Simulation summary

Crystal, Symmetry, measured, Theory, Remark, Result
MnGa4, Im-3m, "ordered moment 0.8 μB (cubic PtHg4 type, for Mn, 1.5 K, neutron powder diffraction)", B3LYP, -, m_spin(Mn) 2.65 μ_B
MnV₂O₄, "Fd3̄m, #227", "ordered moment 4.2 μB (for Mn, roughly, at 5 K, by neutron diffraction, on a powder), ordered moment 1.3 μB (for V, roughly, at 5 K, by neutron diffraction, on a powder)", HSE06+D3, D3 may have made this false, m_spin(Mn) 3.99 μ_B; m_spin(V) 1.54 μ_B